DFT results

We ran PBE+D3(BJ) on paraguanajuatite (dibismuth triselenide) (remark: without LO-TO splitting) and found that its ω_max(Γ) is 178 cm^-1. As measured, Bi2Se3 (R-3m) has a highest zone-centre phonon of 178.2 cm⁻¹ (rhombohedral tetradymite, single crystal, 10 K, Raman scattering).
We ran SCAN on N2NbRu [P3m1, trigonal] and found that its average DOS within approximately ±0.2 eV of the Fermi level is 0.384 states/eV per atom and its average vF is 5.574 10⁵ m/s.